How well do first-principles methods describe C6H14O6 (P21)?

Volume
- experiment: 7.64 Å³/atom (100 K, diffraction)
- calculated, r2SCAN+rVV10: 7.32 Å³/atom